First-principles data

r²SCAN predicts that a gallium-for-zinc substitution (Ga_Zn) (site 5 of 6) in Zn3SeTe2 (P3m1) (with 16.7% gallium) has a lattice constant a of 4.222 angstrom, a c of 21.33 angstrom, a ⟨dNN⟩ (dopant site, 4-fold coordination) of 2.775 angstrom and a per-atom volume change ΔV/V0 of 3.129 %.
GGA-PBE predicts that a zinc-for-copper substitution (Zn_Cu) in chalcostibite CuSbS2 (with 25% zinc) has a lattice constant a of 6.207 angstrom, a b-axis lattice constant of 3.833 angstrom, a c of 14.48 angstrom, a ⟨dNN⟩ (dopant site, 4-fold coordination) of 2.367 angstrom and a per-atom volume change ΔV/V0 of 1.129 %.
r²SCAN+D3(BJ) gives PtZrS4 (P2/m) a lattice constant a of 5.773 angstrom, a b-axis lattice constant of 3.614 angstrom, a c of 5.920 angstrom, a mass density of 5.577 g/cm^3, a mean nearest-neighbor separation of 2.446 angstrom and an average bond length from Pt to its 6 closest atoms of 2.423 angstrom.
DFT-LDA gives MoW3N4 (Pmn21) a lattice constant a of 5.685 angstrom, a b-axis lattice constant of 5.658 angstrom, a c of 4.902 angstrom, a mass density of 14.82 g/cm^3, a mean nearest-neighbor separation of 2.150 angstrom and an average bond length from W to its 6 closest atoms of 2.161 angstrom.
GGA-PBE predicts that Cu substituting for Mn in a sheet of MnGa2S4 (1 in 4) has a lattice constant a of 3.704 angstrom, a thickness excluding van der Waals radii of 9.179 angstrom, a ⟨dNN⟩ (dopant site, 4-fold coordination) of 2.293 angstrom and a change in the in-plane area per atom of -1.505 %.
r²SCAN predicts that a hafnium-for-scandium substitution (Hf_Sc) in rock salt ScP (Fm-3m) (substitution level 1/16) has a lattice constant a of 5.314 angstrom, a ⟨dNN⟩ (dopant site, 6-fold coordination) of 2.631 angstrom and a per-atom volume change ΔV/V0 of -0.653 %.
GGA-PBE gives SnSi4 (C2/m) a lattice constant a of 6.976 angstrom, a b-axis lattice constant of 4.030 angstrom and a c of 16.68 angstrom.
GGA-PBEsol gives Cr2CGe MAX phase a lattice constant a of 2.900 angstrom and a c of 11.89 angstrom. In the lab, it shows a = 2.954, c = 12.08 Å (MAX phase).
GGA-PBE predicts that AlB2-type MnB2 has a lattice constant a of 2.999 angstrom and a c of 2.952 angstrom. When it is measured, a = 3.009, c = 3.037 Å (hexagonal).
GGA-PBEsol predicts that In3PSb2 (P3m1) has a lattice constant a of 4.459 angstrom, a c of 10.96 angstrom, a mass density of 5.447 g/cm^3, a mean nearest-neighbor separation of 2.682 angstrom and a separation of the closest pair of atoms of 2.550 angstrom.
GGA-PBEsol gives Ge3Si3N8 (C2) a lattice constant a of 9.369 angstrom, a b-axis lattice constant of 6.641 angstrom and a c of 6.579 angstrom.
GGA-PBE predicts that a tellurium-for-arsenic substitution (Te_As) in AlInPAs (P3m1) (substitution level 1/9) has a lattice constant a of 4.127 angstrom, a c of 6.852 angstrom, a ⟨dNN⟩ (dopant site, 4-fold coordination) of 2.803 angstrom and a per-atom volume change ΔV/V0 of 1.589 %.
r²SCAN predicts that a tellurium-for-chlorine substitution (Te_Cl) in H4CoO2Cl2 (C2/m) (with 12.5% tellurium) has a lattice constant a of 7.617 angstrom, a b-axis lattice constant of 8.538 angstrom, a c of 3.511 angstrom, a ⟨dNN⟩ (dopant site, 2-fold coordination) of 2.352 angstrom and a per-atom volume change ΔV/V0 of 4.286 %.
GGA-PBE predicts that Cl substituting for S in NiS (P-3m1) (1 in 18) has a lattice constant a of 3.458 angstrom, a c of 5.213 angstrom, a ⟨dNN⟩ (dopant site, 6-fold coordination) of 2.556 angstrom and a per-atom volume change ΔV/V0 of 0.894 %.
r²SCAN predicts that TiB (Pnma) has a lattice constant a of 6.102 angstrom, a b-axis lattice constant of 3.048 angstrom and a c of 4.557 angstrom. Measurements on it find a = 6.12, b = 3.06, c = 4.56 Å (diffraction, on the paper's own axes).
GGA-PBEsol gives a magnesium-for-bismuth substitution (Mg_Bi) in BiCu (P63/mmc) (substitution level 1/16) a lattice constant a of 4.333 angstrom, a c of 5.059 angstrom, a ⟨dNN⟩ (dopant site, 6-fold coordination) of 2.790 angstrom and a per-atom volume change ΔV/V0 of -1.132 %.
r²SCAN gives a zirconium-for-tungsten substitution (Zr_W) in Mo2W (P-3m1) (substitution level 1/9) a lattice constant a of 4.482 angstrom, a c of 2.750 angstrom, a ⟨dNN⟩ (dopant site, 8-fold coordination) of 2.795 angstrom and a per-atom volume change ΔV/V0 of 1.116 %.
GGA-PBE predicts that a tin-for-arsenic substitution (Sn_As) (site 1 of 2) in Al5P3As2 (R3m) (substitution level 1/8) has a lattice constant a of 3.961 angstrom, a c of 48.97 angstrom, a ⟨dNN⟩ (dopant site, 4-fold coordination) of 2.613 angstrom and a per-atom volume change ΔV/V0 of 1.340 %.
PBE+D3(BJ) predicts that a chlorine-for-sulfur substitution (Cl_S) in 2H-WS2 (+2.4% biaxial strain in the (0001) plane, 1/16 doping) has a lattice constant a of 3.229 angstrom, a c of 12.06 angstrom, a ⟨dNN⟩ (dopant site, 3-fold coordination) of 2.539 angstrom and a per-atom volume change ΔV/V0 of 0.057 %.
GGA-PBEsol predicts that Fe substituting for Co in Li2CoCl4 (Cmmm) (1 in 4) has a lattice constant a of 7.178 angstrom, a b-axis lattice constant of 10.18 angstrom, a c of 3.468 angstrom and a ⟨dNN⟩ (dopant site, 6-fold coordination) of 2.417 angstrom.
r²SCAN predicts that MoW2Si6 (C2/m) has a lattice constant a of 8.442 angstrom, a b-axis lattice constant of 3.208 angstrom and a c of 9.627 angstrom.
GGA-PBEsol gives InAlP2 (Pmc21) a lattice constant a of 3.996 angstrom, a b-axis lattice constant of 6.924 angstrom, a c of 6.575 angstrom, a mass density of 3.719 g/cm^3, a mean nearest-neighbor separation of 2.408 angstrom and a separation of the closest pair of atoms of 2.361 angstrom.
GGA-PBE predicts that In2Sc5N7 (C2/m) has a lattice constant a of 10.65 angstrom, a b-axis lattice constant of 3.242 angstrom and a c of 9.714 angstrom.
GGA-PBEsol gives Al2InP2As (Imm2) a lattice constant a of 4.000 angstrom, a b-axis lattice constant of 12.04 angstrom, a c of 5.664 angstrom, a mass density of 3.721 g/cm^3, a mean nearest-neighbor separation of 2.412 angstrom and a separation of the closest pair of atoms of 2.368 angstrom.
r²SCAN predicts that Ga3In3PAs5 (Pmm2) has a lattice constant a of 4.135 angstrom, a b-axis lattice constant of 12.38 angstrom and a c of 5.876 angstrom.
GGA-PBEsol predicts that Ga substituting for Si (site 1 of 7) in SnSi7 (Cm) (3.57% Ga) has a lattice constant a of 13.11 angstrom, a b-axis lattice constant of 3.922 angstrom, a c of 6.850 angstrom and a per-atom volume change ΔV/V0 of 0.327 %.
DFT-LDA predicts that wurtzite GaSb (P63mc) has a lattice constant a of 4.262 angstrom, a c of 7.022 angstrom, a mass density of 5.758 g/cm^3, a mean nearest-neighbor separation of 2.615 angstrom and a separation of the closest pair of atoms of 2.615 angstrom. In the lab, GaSb (cubic, F-43m) shows a density of 5.61 g/cm³.
GGA-PBE predicts that MoWN2 (P3m1) has a lattice constant a of 2.858 angstrom and a c of 11.51 angstrom.
r²SCAN predicts that a copper-for-gold substitution (Cu_Au) (next to 6 Ga and 3 Zn) in GaZnAu (P31m) (substitution level 1/9) has a lattice constant a of 7.221 angstrom, a c of 3.254 angstrom, a ⟨dNN⟩ (dopant site, 9-fold coordination) of 2.581 angstrom and a per-atom volume change ΔV/V0 of -2.055 %.
GGA-PBEsol predicts that WCrN2 (Pmm2) has a lattice constant a of 2.740 angstrom, a b-axis lattice constant of 2.774 angstrom and a c of 4.767 angstrom.
GGA-PBEsol gives Co2SrP2 (I4/mmm) a lattice constant a of 3.731 angstrom and a c of 11.43 angstrom. When Co2SrP2 (I4/mmm) is measured, a = 3.794, c = 11.61 Å (ThCr2Si2 type).
GGA-PBEsol predicts that orthorhombic tridymite (SiO2) (C2221) has a lattice constant a of 4.990 angstrom, a b-axis lattice constant of 8.841 angstrom and a c of 8.320 angstrom. Experimentally, it has a = 5.034, b = 8.755, c = 8.212 Å (diffraction, on the paper's own axes).